Calculated properties

Ba2MgIn3 (Cm), -1.5% biaxial strain in the (001) plane; r2SCAN; lowest optical phonon frequency at Γ (imaginary shown as negative) 56.72 cm^-1
rhombohedral CdHg3S3Se (R3m, rhombohedral); r2SCAN; volume per atom 26.7 Å^3/atom
orthorhombic BaSiN2 (Cmce, orthorhombic); HSE06; E_f -1.23 eV per atom
tetragonal HfAu4 (I4/m, tetragonal), +1% uniaxial strain along [001]; PBEsol; lowest optical phonon frequency at Γ (imaginary shown as negative) 78.99 cm^-1
tetragonal Sr2CuN2 (I4/mmm, tetragonal); PET-MAD-S 1.6 (machine-learned potential); arithmetic mean of the Voigt and Reuss shear moduli 38.45 GPa; polycrystalline Young's modulus (Hill) 98.65 GPa; second-order elastic constant C11 123.0 GPa; second-order elastic constant C12 51.41 GPa; second-order elastic constant C13 40.69 GPa; second-order elastic constant C33 174.2 GPa
trigonal CaMg2As2 (P-3m1, trigonal); LDA; volume per atom 22.4 Å^3/atom; vs experiment: volume 23.26 Å³/atom (diffraction)
monoclinic MgRuSn2O6 (C2/m, monoclinic); PBEsol; theoretical density 6.604 g/cm³; nearest-neighbor distance averaged over all atoms 2.023 Å; a-axis lattice constant 9.478 Å; unit cell dimension b 5.418 Å; length of lattice vector c 5.306 Å; conventional unit cell angle β 122.1 °
rhombohedral MgHg2Zn2Te5 (R3m, rhombohedral), on the lattice of CdHg2Zn2Te5; HSE06; calculated band gap 1.03 eV
CsBeP (P-6m2); r2SCAN (remark: doubtful); directional harmonic mean hole mass ⟨1/mh*⟩⁻¹ 0.449 m_e
Ta2NbCN2 (Ama2); SevenNet-l3i5 (machine-learned potential); B0 297 GPa
hexagonal MgCdSSe (P63mc, hexagonal); r2SCAN; CBM effective mass 0.18 m_e
NiAlPSe (R3m); HSE06 (remark: doubtful: it relaxed to a cell whose proportions differ from the given one's by over 8%); D(E) averaged from about 0.2 eV below to about 0.2 eV above EF 0.436 states/eV per atom; average band velocity magnitude at EF 5.116 10⁵ m/s
GaAl2N3 (Immm), -0.8% uniaxial strain along [010]; PBEsol; calculated band gap 2.69 eV; vs experiment: GaAl2N3 (alloy, P63mc): band gap 4.87 eV (film, optical transmittance and reflectance)
trigonal Ca3S2Te (P-3m1, trigonal), -0.75% biaxial strain in the (0001) plane; PBEsol (remark: without LO-TO splitting); ω_max(Γ) 294 cm^-1
rhombohedral GeSb2S2Te2 (R3m, rhombohedral); r2SCAN (remark: doubtful: the gap is so narrow that the bands may be crossed or inverted); calculated Eg^dir 0.032 eV
cubic IrRhZnAl (F-43m, cubic); HSE06; D(E) averaged from about 0.2 eV below to about 0.2 eV above EF 0.190 states/eV per atom; average band velocity magnitude at EF 12.05 10⁵ m/s; arithmetic mean of the Voigt and Reuss shear moduli 118.5 GPa; polycrystalline Young's modulus (Hill) 302.3 GPa; second-order elastic constant C11 370.0 GPa; second-order elastic constant C12 152.0 GPa
trigonal SnVS3Se (P3m1, trigonal), on the lattice of SnTaS3Se; HSE06; calculated band gap 0.00 eV
cubic Rb2LiIrO6 (Fm-3m, cubic); r2SCAN (remark: doubtful); directional harmonic mean hole mass ⟨1/mh*⟩⁻¹ 2.575 m_e
orthorhombic Hf3MoN4 (Pmm2, orthorhombic); WC; D(E) averaged from about 0.2 eV below to about 0.2 eV above EF 0.388 states/eV per atom
rhombohedral HgCd4STe4 (R3m, rhombohedral); PBEsol; second-order elastic constant C44 12.37 GPa; Poisson's ratio (Voigt–Reuss–Hill average) 0.354; speed of sound (longitudinal, polycrystalline) 3.187 km s⁻¹; aggregate shear-wave velocity VS 1.517 km s⁻¹; Debye temperature from elastic constants 159.6 K
orthorhombic Ag3As (silver arsenide) (Pmmn, orthorhombic); r2SCAN (remark: without LO-TO splitting); ω_max(Γ) 147 cm^-1
rhombohedral Cd4Zn3S6Se (R3m, rhombohedral), at 4 GPa; LDA; volume per atom 21.1 Å^3/atom
hexagonal chromium disilicide; LC-ωPBE; calculated band gap 5.87 eV; vs experiment: band gap 0.35 eV (C40 hexagonal, indirect)
cubic LiTiIrSi (F-43m, cubic); PBEsol (remark: doubtful); static dielectric constant 29.8
rhombohedral CaVSb2 (R3m, rhombohedral); r2SCAN; E_f -0.51 eV per atom
tetragonal RuCu (I41/amd, tetragonal); WC; D(E) averaged from about 0.2 eV below to about 0.2 eV above EF 1.017 states/eV per atom; average band velocity magnitude at EF 3.212 10⁵ m/s
orthorhombic RhPt5 (Cmmm, orthorhombic), +1.5% biaxial strain in the (010) plane; LDA; D(E) averaged from about 0.2 eV below to about 0.2 eV above EF 1.899 states/eV per atom
monoclinic Sr2SBr2 (C2/m, monoclinic); HSE06+D3; maximum zone-centre vibrational frequency of the computational cell 232.3 cm^-1
tetragonal Ca2OTe (P4/nmm, tetragonal); evGW@r²SCAN; calculated Eg^dir 3.814 eV
AsF3 (Pna21), at 1.5 GPa; r²SCAN+D3(BJ); lowest optical phonon frequency at Γ (imaginary shown as negative) 19.22 cm^-1
monoclinic Mg2VO4 (C2/m, monoclinic); PBEsol; arithmetic mean of the Voigt and Reuss shear moduli 40.20 GPa; polycrystalline Young's modulus (Hill) 110.2 GPa; maximum local spin moment 0.831 μB; Poisson's ratio (Voigt–Reuss–Hill average) 0.371; speed of sound (longitudinal, polycrystalline) 7.578 km s⁻¹; aggregate shear-wave velocity VS 3.427 km s⁻¹
tetragonal HfZr2Ru3 (P4/mmm, tetragonal); r2SCAN; E_f -0.77 eV per atom